DFT results

Formula	Space group	Case	measured	Functional	Remark	Work function Φ [eV]
AuCu3-type Pd3Mg	-	(111) surface plane, 4.5 Å thick film	-	PBE	-	4.6
orthorhombic titanium monosilicide	Cmmm, No. 65	(010) surface plane, 8.1 Å thick film	-	PBE	-	3.6
α-silver difluoride	-	sheet, 1L	-	PBE+D3	-	7.1
trigonal VTiZrN3	P3m1, No. 156	(11-20) surface plane, 4.6 Å thick film	-	PBEsol	-	3.3
monoclinic ordered Hf0.5Ti0.5Se2	C2/m, No. 12	sheet, 2L	-	PBE	-	5.3
trigonal Si3CGe2	P3m1, No. 156	(11-20) surface plane, 7.3 Å thick film	-	PBE	-	4.6
FeNi3	-	(111) film, about 10 Å thick, with platinum in place of the outermost nickel	-	revPBE	-	5.1
MnCo2Ge	Fm-3m	(110) surface, 6.0 Å film	-	PBE	-	4.6
molybdenum digermanide	-	(001) film, approximately 12 Å thick	-	r2SCAN	-	4.5
orthorhombic NiCoGe2	Pmc21, No. 26	(010) surface plane, 17.8 Å thick film	-	LDA	-	4.5
Y3Si2I	P-3m1	(11-20) surface, 6.2 Å film	-	PBE	-	3.1
tetragonal niobium tetratelluride	P4/mcc, No. 124	(110) surface plane, 13.8 Å thick film	-	PBE	-	3.8
TaNbSe8	P422	(110) surface, 16.7 Å film	-	PBEsol	-	4.0
hexagonal MoSTe	P63mc, No. 186	sheet, 4L	-	PBE+D3(BJ)	doubtful	3.3
WNbTeS3	-	sheet	-	PBE	doubtful	4.8
vanadium monocarbide	-	(001) film, about 8 Å thick, with tungsten in place of the outermost vanadium	-	r2SCAN	-	4.3
monoclinic Ni6Pt	C2/m, No. 12	(100) surface plane, 5.0 Å thick film	-	PBEsol	-	4.7
Sc2SnO5	-	(001) film, about 10 Å thick (on the ordered crystal's own axes), with Se for the outermost O	-	PBEsol	doubtful	5.4
AgFeAs	P4/nmm	(001) surface, 12.0 Å film	-	r2SCAN	doubtful	3.5
Sn4P3	R-3m	(10-11) surface, 6.9 Å film	-	PBE	-	4.4
tetragonal CoRuSi2	P4/mmm, No. 123	(110) surface plane, 4.1 Å thick film	-	PBE	-	4.9
Hf3Ge2	P4/mbm	(100) surface, 14.2 Å film	-	PBEsol	-	3.9
tetragonal ferrous selenide	P4/nmm, No. 129	sheet, 1L	FeSe (P4/nmm): work function 5.05 eV (on the (001) face, by laser photoemission, on a cleaved crystal)	LDA	doubtful	4.6
rhombohedral MoWN	R3m, No. 160	(11-20) surface plane, 5.7 Å thick film	-	LDA	-	4.5